According to r2SCANh, Cu2SiSe3 [Cc, monoclinic] has a volume of 20.7 Å³/atom.

According to DFT-HSE06, InGa2Te3 [C2/m, monoclinic] has a volume of 35.3 Å³/atom.

At the vdW-DF-cx level, Hg8In [I4/mmm, tetragonal] shows a volume of 24.6 Å³/atom.

At the DFT-r2SCAN level, Fe5Pt4 [I4/mmm, tetragonal] shows a volume of 13.8 Å³/atom.

At the DFT-r2SCAN level, Y2AsBr2 [P-3m1] shows a volume of 29.1 Å³/atom.

At the optB86b-vdW level, RhSb2 [P21/c, monoclinic] shows a volume of 22.2 Å³/atom. When it is measured, the volume is 21.58 Å³/atom (diffraction).

According to DFT-r2SCAN, Na4SnO3 [Cc, monoclinic] has a volume of 16.5 Å³/atom.

According to DFT-r2SCAN, Mn3Fe3Ga2 [P-4m2, tetragonal] has a volume of 13.1 Å³/atom.

At the r2SCAN+rVV10 level, Bi2SiSe4 [R3m, rhombohedral] shows a volume of 26.5 Å³/atom.

According to r2SCAN+U, MgAlCrO4 [Imma, orthorhombic] has a volume of 9.9 Å³/atom.

According to vdW-DF-cx, Lu2C [R-3m] has a volume of 20.0 Å³/atom.

At the r2SCAN+rVV10 level, Ag2CuTaTe4 [P-42m, tetragonal] shows a volume of 29.7 Å³/atom.

At the r2SCAN+rVV10 level, cubic K2Sn2O3 shows a volume of 20.3 Å³/atom. As measured, K2Sn2O3 (R-3m) has a volume of 21.28 Å³/atom (diffraction).

At the r2SCANh level, Ag2HgSiTe2Se2 [C2, monoclinic] shows a volume of 28.6 Å³/atom.

At the DFT-PBEsol level, Y2Ge5 [Pmmn, orthorhombic] shows a volume of 20.3 Å³/atom.

According to DFT-r2SCAN, cubic perovskite RbZnF3 has a volume of 13.9 Å³/atom. In experiments on RbZnF3 (P63/mmc), the volume is 14.50 Å³/atom (diffraction).

According to DFT-r2SCAN, Nb4GeC2 [Cmcm, orthorhombic] has a volume of 13.9 Å³/atom.

According to HSEsol, Ba3Ga2Sb4 [Pnma, orthorhombic] has a volume of 33.7 Å³/atom.

At the r2SCAN+rVV10 level, CuAu-ordered Ga2SbAs [P-4m2, tetragonal] shows a volume of 25.4 Å³/atom.

At the DFT-r2SCAN level, HfNiBi [F-43m, cubic] shows a volume of 20.0 Å³/atom.

At the optB86b-vdW level, SrCu2 [P6/mmm, hexagonal] shows a volume of 21.8 Å³/atom.

According to DFT-r2SCAN, CuAl [Pm-3m, cubic] has a volume of 12.9 Å³/atom. In the lab, CuAl (C2/m) shows a volume of 14.03 Å³/atom (diffraction).

According to DFT-r2SCAN, B2 LuAu [Pm-3m] has a volume of 21.5 Å³/atom. As measured, it has a volume of 21.35 Å³/atom (diffraction).

At the DFT-r2SCAN level, CaPdPb [P-62m, hexagonal] shows a volume of 23.2 Å³/atom. Experiment gives it a volume of 23.00 Å³/atom (diffraction).

At the r2SCAN+rVV10 level, Ca3Sb2O [Cmcm, orthorhombic] shows a volume of 25.0 Å³/atom.

According to DFT-r2SCAN, Sr2CuSi3 [Fmmm, orthorhombic] has a volume of 22.6 Å³/atom.

At the optB86b-vdW level, Sr2N [R-3m, rhombohedral] shows a volume of 28.8 Å³/atom.

According to DFT-r2SCAN, Ta4Al3 [P6/mmm, hexagonal] has a volume of 16.6 Å³/atom.

According to DFT-r2SCAN, La4MgSi3O13 [P63] has a volume of 13.2 Å³/atom.

According to r2SCAN+rVV10, Au2TeSe2 [C2/m, monoclinic] has a volume of 22.8 Å³/atom.

At the DFT-r2SCAN level, scheelite-type HfGeO4 shows a volume of 10.3 Å³/atom. When HfGeO4 (I41/a) is measured, the volume is 10.34 Å³/atom (diffraction).

According to r2SCAN+rVV10, YSc3O6 [P21/m, monoclinic] has a volume of 11.4 Å³/atom.